Q: What does DFT-r2SCAN give for Ac2SnO in P3121?
A: The formation energy per atom is -1.97 eV atom⁻¹.

Task: estimate the r2SCAN+rVV10 result for Ga<sub>16</sub>Ni<sub>7</sub>S<sub>32</sub>Se in C2/m, no. 12.
Answer: formation energy per atom -0.68 eV atom⁻¹

Task: estimate the DFT-r2SCAN result for AgOSbTh in P4/nmm, no. 129.
Answer: formation energy per atom -1.90 eV atom⁻¹

Q: What does r2SCAN+rVV10 give for Ca<sub>2</sub>IrSi in R3m, no. 160?
A: The formation energy per atom is -0.64 eV atom⁻¹.

Q: What does DFT-r2SCAN give for BiSbSc<sub>2</sub> in P4/mmm, no. 123?
A: The formation energy per atom is -0.98 eV atom⁻¹.

Task: estimate the DFT-r2SCAN result for Mn4GeAs3 in Pm-3m.
Answer: formation energy per atom -0.29 eV atom⁻¹

Q: What does DFT-r2SCAN give for CaPtSn in Pnma, no. 62?
A: The formation energy per atom is -1.00 eV atom⁻¹.

Q: What does DFT-r2SCAN give for Co<sub>15</sub>S<sub>32</sub>TlZn<sub>8</sub> in R-3m, no. 166?
A: The formation energy per atom is -0.61 eV atom⁻¹.

Task: estimate the DFT-r2SCAN result for MnPd4 in I4/m.
Answer: formation energy per atom -0.29 eV atom⁻¹

Task: estimate the r2SCAN+U result for Bi<sub>2</sub>Mg<sub>6</sub>O<sub>9</sub> in P-1, no. 2.
Answer: formation energy per atom -2.51 eV atom⁻¹

Q: What does HSE06+D3 give for AgF<sub>4</sub>Na in Cmc2<sub>1</sub>, no. 36?
A: The formation energy per atom is -1.65 eV atom⁻¹.

Task: estimate the HSE06+D3 result for Ga2SeS in P63mc.
Answer: formation energy per atom -0.71 eV atom⁻¹

Q: What does DFT-r2SCAN give for Cs2Zr9Ir12Al5Sb2 in P-4m2?
A: The formation energy per atom is -0.87 eV atom⁻¹.

Q: What does r2SCAN+rVV10 give for CsGe2Ta8Te8 in P422?
A: The formation energy per atom is -0.51 eV atom⁻¹.

Q: What does DFT-PBEsol give for L12 titanium trialuminide?
A: The formation energy per atom is -0.37 eV atom⁻¹.
Experiment gives TiAl3 (I4/mmm) a formation enthalpy of -146.44 kJ/mol, or -0.37944 eV/atom (298 K).

Q: What does DFT-HSE06 give for Li<sub>2</sub>SrSiO<sub>4</sub> (lithium strontium orthosilicate) in I-42m, no. 121?
A: The formation energy per atom is -2.76 eV atom⁻¹.

Task: estimate the DFT-r2SCAN result for AlC<sub>2</sub>Si in P-3m1, no. 164.
Answer: formation energy per atom -0.02 eV atom⁻¹

Q: What does r2SCAN+rVV10 give for beta-barium orthotitanate?
A: The formation energy per atom is -3.34 eV atom⁻¹.
In experiments on it, the formation enthalpy is -2243 kJ/mol.

Q: What does DFT-r2SCAN give for Ca<sub>2</sub>Ta<sub>2</sub>O<sub>7</sub> (calcium pyrotantalate) in Fd-3m, no. 227?
A: The formation energy per atom is -3.32 eV atom⁻¹.

Task: estimate the DFT-HSE06 result for Cs<sub>3</sub>KO<sub>4</sub>STe in Pmn2<sub>1</sub>, no. 31.
Answer: formation energy per atom -1.68 eV atom⁻¹

Q: What does DFT-r2SCAN give for BrC<sub>10</sub>Ga<sub>5</sub>Hf<sub>14</sub>Sc<sub>2</sub> in P6<sub>3</sub>/mmc, no. 194?
A: The formation energy per atom is -0.96 eV atom⁻¹.

Task: estimate the DFT-r2SCAN result for YMg2Au in Cmcm.
Answer: formation energy per atom -0.55 eV atom⁻¹

Q: What does r2SCAN+rVV10 give for Ba3Zr2S7 in Cmcm?
A: The formation energy per atom is -2.12 eV atom⁻¹.

Q: What does DFT-r2SCAN give for HgPdTe<sub>18</sub>Zn<sub>17</sub> in Pmn2<sub>1</sub>, no. 31?
A: The formation energy per atom is -0.51 eV atom⁻¹.